[r2SCAN] Hf5MnSb2 in I4/mcm, (101) surface, 4.9 Å film (remark: doubtful: it includes the strain energy of another functional's geometry): surface energy γ = 1.54 J/m²
[HSE06] Y₃Ni₂CuAl₃, (101̄0)-oriented slab, thickness ≈ 12 Å, indices referred to the ordered cell, La substituted for the outermost Y: electron work function = 2.44 eV
[LDA] HgZn4Te5 in Imm2, (100) surface, 8.7 Å film (remark: doubtful: it includes the strain energy of another functional's geometry): surface energy γ = 0.36 J/m²
[HSE06] La₄AgAl in P4/mmm, (110) slab, film 8.2 angstroms in thickness: computed band-gap energy = 0.00 eV
[HSE06] Rb₃BAs₂ in C2/c, (110) slab, film 6.5 angstroms in thickness: computed minimum direct band gap = 1.650 eV
[r2SCAN+SOC] AgAuCuSn in P2₁/m, (001) slab, film 10.4 angstroms in thickness: electron work function = 4.62 eV
[SCAN+rVV10] HfTiVTa₂C₅ in Pm (remark: doubtful: it includes the strain energy of another functional's geometry): ΔE_mix vs. R3m Ti₂VTa₂C₅ and R3m Hf₂VTa₂C₅ = 10.88 meV/atom
[r2SCAN] PdAuAl₄ in P4/mmm, (101) slab, film 13.7 angstroms in thickness: average nearest-neighbor distance ⟨d_NN⟩ = 2.534 Å, slab thickness between the outermost nuclei = 11.53 Å, minimum nearest-neighbour distance = 2.496 Å
[PET-MAD-S 1.6 (machine-learned potential)] dreyerite (bismuth vanadium tetraoxide), Y_{Bi}, 1-in-6 replacement: substitutional energy = -7.03 eV
[r2SCAN] HgSb₂ in P3̄m1, neutral Nᵢ, 27-atom host supercell: DOS within ~0.4 eV of E_F = 0.282 states/eV per atom
[r2SCAN] Ga4AlN2AsP2 in Pm: volumetric mass density = 4.601 g/cm3, average nearest-neighbor distance ⟨d_NN⟩ = 2.115 Å, a-axis length = 6.300 Å, lattice parameter b = 3.627 Å, c-axis lattice parameter = 15.02 Å, conventional-cell β = 98.08 deg
[r2SCAN+SOC] RhSn₂ in I4/mcm, (101) slab, film 6.4 angstroms in thickness: surface energy γ = 0.85 J/m²
[r2SCAN+SOC] ZrAuZn₄ in P6/mmm, neutral Va_{Zn}, 36-atom host supercell: DOS within ~0.4 eV of E_F = 0.385 states/eV per atom
[AM05] Co2PdNi2, (10-11) film, about 9 Å thick (on the ordered crystal's own axes), with Ru for the outermost Pd: magnetization M = 1.06 μB/atom
[r2SCAN+rVV10] FrRbCu2Te2 in Cm, (010) surface, 4.3 Å film: electron affinity χ = 2.43 eV
[HSEsol] La2AuAl7 in P4mm, Ga substituting for Al (site 2 of 5), 1 in 28: DOS within ~0.4 eV of E_F = 0.299 states/eV per atom
[PBEsol] cerium disulfide in P4/nmm, Se_{S} (8-fold site), 1-in-16 replacement: DOS within ~0.4 eV of E_F = 3.021 states/eV per atom, spin polarization around the Fermi energy = 18.11 %, highest spin magnetic moment among all atomic sites = 0.205 μ_B
[SevenNet-l3i5 (machine-learned potential)] Nb₅MoC₆ in P6̄2m: cell volume per atom = 11.7 A^3/atom
[vdW-DF3-opt1] Zr₄Al in I4/m, (110) slab, film 9.9 angstroms in thickness: electron work function = 3.55 eV
[PBEsol] LiCd₂InTe₄ in I4̄2m, Si_{In}, 1-in-4 replacement (remark: doubtful): substitutional energy = 1.60 eV
[r2SCAN] Si3C2Ge in Pmn21, (100) surface, 6.2 Å film: average nearest-neighbor distance ⟨d_NN⟩ = 1.928 Å, slab thickness between the outermost nuclei = 6.202 Å, minimum nearest-neighbour distance = 1.791 Å
[r2SCAN] Sc₄InGeC₂ in P6̄m2, neutral Va_{Ge}, 32-atom host supercell: mean outward relaxation of the nearest neighbours around the defect = 0.056 Å, maximum host-atom displacement = 0.346 Å
[HSE06] Zn₄SnGeO₈ in I4̄m2, Bi_{Zn}, 1-in-8 replacement: computed largest spacing between adjacent energy levels near the Fermi level = 1.833 eV, computed occupied-unoccupied gap = 0.000 eV
[TM] KAgReBr6 in P312: highest spin magnetic moment among all atomic sites = 2.310 μ_B
[DSH] beta-magnesium molybdate in C2/m: computed largest spacing between adjacent energy levels near the Fermi level = 6.846 eV, computed occupied-unoccupied gap = 6.846 eV [experiment: band gap = 4.97 eV (single crystal, optical absorption edge)]
[PBEsol] GdCoPb3 in Fmm2: a-axis length = 6.834 Å, lattice parameter b = 6.838 Å, c-axis lattice parameter = 10.69 Å, volumetric mass density = 11.14 g/cm3, average nearest-neighbor distance ⟨d_NN⟩ = 2.629 Å, ⟨d_NN⟩ for Pb = 2.504 Å
[r2SCAN] RuIr₂Si₂ in P3̄m1, (112̄0) slab, film 11.9 angstroms in thickness: electron work function = 4.93 eV
[HSE12] Ti₈C₅ in R3̄m, Al_{Ti} (3-fold site), 1-in-16 replacement: DOS within ~0.4 eV of E_F = 0.284 states/eV per atom
[PET-MAD-S 1.6 (machine-learned potential)] Mg₅STe₂Se₂ in Cm: G_Hill = 16.48 GPa, Young's modulus (Voigt–Reuss–Hill average) = 43.96 GPa, maximum zone-centre vibrational frequency of the computational cell = 346.5 cm^-1, ΔE_mix vs. Imm2 Mg₅SSe₄ and Imm2 Mg₅STe₄ = 9.635 meV/atom, Hill-averaged Poisson ratio = 0.334, polycrystalline longitudinal elastic wave velocity v_l = 4.452 km/s
[HSE06] Sr₃GeO₅ in I4/mcm, B_{Ge}, 1-in-4 replacement: computed largest spacing between adjacent energy levels near the Fermi level = 4.464 eV, computed occupied-unoccupied gap = 0.000 eV, net μ_spin per cell = 1 μ_B, highest spin magnetic moment among all atomic sites = 0.206 μ_B
[HSE06] GaAlSSe₂ in Cc: a-axis length = 6.624 Å, lattice parameter b = 11.69 Å, c-axis lattice parameter = 6.673 Å
[HSE06] Rh6Al2B in Fm-3m, (111) surface, 13.5 Å film (remark: doubtful: it includes the strain energy of another functional's geometry): surface energy γ = 1.99 J/m²